NaSeO4 (P-1); HSE06; computed smallest direct gap: 5.144 eV
Hf2ZrTi3Sn3 (Amm2); r2SCAN; elastic Debye temperature: 314.4 K
C5H6N2S5 (P-1); OFR2; computed smallest direct gap: 1.065 eV
Fe7InN2 (Fm-3m), biaxially strained by +0.75% in the (001) plane; r2SCAN (remark: doubtful); magnetic moment: 1.72 μB per atom
TaIrCo4 (F-43m); LDA (remark: doubtful); lowest optical phonon at the zone centre (negative if imaginary): 82.91 cm⁻¹
Cu10AlIn (P-62m); r2SCAN (remark: doubtful); refractive index at 589 nm: 0.987
LiSeAsS (Cm), -1% biaxial strain in the (100) plane; MN12-SX; computed band gap: 0.97 eV
Pd3Co2AgIn2 (R3m); PBEsol; density of states within about 0.2 eV of the Fermi level: 1.515 states/eV per atom; spin polarisation near the Fermi level: -76.03 %; largest spin moment on one atom: 1.722 μB
Ag3Te6BrCl2 (P1), P = 1.5 GPa; PBEsol; volume: 26.6 Å³ per atom
ReSSe (P6_3mc); LDA; computed band gap: 0.00 eV; vs measured: ReSSe (alloy, P-1): optical gap 1.39 eV (exciton peak in optical absorption)
Ga5AlAs4Sb2 (P3m1); r2SCAN; volume: 24.8 Å³ per atom
PbHg3Te4 (P-43m); BEEF-vdW (remark: without LO-TO splitting); highest zone-center phonon: 107 cm⁻¹